Simulation summary

- cubic ruthenium diselenide: PET-OMAD-S (machine-learned potential) (remark: doubtful: it includes the strain energy of another functional's geometry) ΔHf -0.5 eV/atom [experiment: formation enthalpy = -160 kJ/mol (at 298 K, from decomposition pressures)]
- AlFe3Zr2 (P6_3/mmc, hexagonal): GGA-PBE ΔHf -0.4 eV/atom
- Al2In4B2Sb3As5 (Pm, monoclinic): SCAN (remark: doubtful: it includes the strain energy of another functional's geometry) ΔHf 0.0 eV/atom
- O3-VNaS2: GGA-PBE ΔHf -1.0 eV/atom
- MnAuSb (I-4m2, tetragonal): GGA-PBE ΔHf 0.0 eV/atom
- CrK2O3 (Cmce, orthorhombic): PBE+U ΔHf -2.0 eV/atom
- HfRh3 (Pm-3m): LAK ΔHf -0.8 eV/atom
- InBP2 (R3m, rhombohedral): r²SCAN ΔHf 0.1 eV/atom
- AlAsO4 (aluminium arsenate) (P3_121, trigonal): GGA-PBE ΔHf -1.9 eV/atom [experiment: formation enthalpy = -1431.1 kJ/mol, or -2.4721 eV/atom (298.15 K)]
- Al4NPAs2 (R3m): LAK (remark: doubtful: it includes the strain energy of another functional's geometry) ΔHf -0.5 eV/atom
- ZnSiN2 (zinc silicon nitride) (P-6m2, hexagonal): PET-OMAD-S (machine-learned potential) (remark: doubtful: it includes the strain energy of another functional's geometry) ΔHf 0.3 eV/atom
- CuSbS2 (copper antimony disulfide) (Amm2, orthorhombic): GGA-PBEsol ΔHf -0.1 eV/atom [experiment: CuSbS2 (Pnma): formation enthalpy = -119 kJ/mol (298 K, EMF)]
- LaGaTe2H2 (Pmm2): GGA-PBE (remark: doubtful: it includes the strain energy of another functional's geometry) ΔHf -0.3 eV/atom
- hexagonal divanadium nitride: r²SCAN (remark: doubtful: it includes the strain energy of another functional's geometry) ΔHf -1.1 eV/atom [experiment: formation enthalpy = -264.5 kJ/mol (298 K)]
- cubic PTO: MACE-MPA-0+D3(BJ) (machine-learned potential) ΔHf -2.5 eV/atom [experiment: PbTiO3 (macedonite, P4mm): formation enthalpy = -1198.7 kJ/mol, or -2.4847 eV/atom (298.15 K)]
- HgBa2CuO4 (P4/mmm): GGA-PBE (remark: doubtful: it includes the strain energy of another functional's geometry) ΔHf -1.6 eV/atom
- TiHf2SiO8 (I-4m2, tetragonal): GGA-PBEsol ΔHf -3.3 eV/atom
- Cd4S3Te (P3m1, trigonal): PET-MAD-S 1.6 (machine-learned potential) ΔHf -0.7 eV/atom
- Ni3RuGeSi3 (R3, rhombohedral): LDA ΔHf -0.5 eV/atom
- InGaAs2 (P3m1): GGA-PBEsol ΔHf -0.2 eV/atom
- GeSi3O8 (Immm): GGA-PBEsol ΔHf -2.5 eV/atom
- hexagonal cadmium telluride, started as Cmc21: PBEsol+D3(BJ) ΔHf -0.2 eV/atom [experiment: CdTe (β, F-43m): formation enthalpy = -100 kJ/mol]
- TaSi2 (tantalum disilicide) (Fm-3m, cubic): MACE-MPA-0 (machine-learned potential) ΔHf 0.5 eV/atom [experiment: TaSi2 (P6222): formation enthalpy = -119.2 kJ/mol (298 K)]
- GaAl3Sb2As2 (R3m): PET-OMAD-S (machine-learned potential) ΔHf -0.2 eV/atom
- NiPt (Pm-3m): GGA-PBEsol ΔHf 0.0 eV/atom [experiment: NiPt (P4/mmm): formation enthalpy = -19 kJ/mol (298 K, calorimetry)]
- PbCu2MgTe4 (I-4, tetragonal): GGA-PBEsol (remark: doubtful: it includes the strain energy of another functional's geometry) ΔHf -0.2 eV/atom
- WTiSi4 (F222, orthorhombic): LDA (remark: doubtful: it includes the strain energy of another functional's geometry) ΔHf -0.5 eV/atom
- CuPt-ordered GaInSb2 (R3m, rhombohedral): PET-OMat-S (machine-learned potential) ΔHf -0.1 eV/atom
- V3HfSi4 (Pm, monoclinic): rev-vdW-DF2 ΔHf -0.4 eV/atom
- HfSi (Pm-3m): GGA-PBE (remark: doubtful: it includes the strain energy of another functional's geometry) ΔHf -0.3 eV/atom [experiment: HfSi (Pnma): formation enthalpy = -34 kcal/mol (298 K, listed as formation energy)]
- auricupride (Cu3Au): r²SCAN ΔHf 0.0 eV/atom [experiment: formation enthalpy = -26.8 kJ/mol (L12)]
- Ge3SiC2 (P3m1): GGA-PBEsol ΔHf 1.3 eV/atom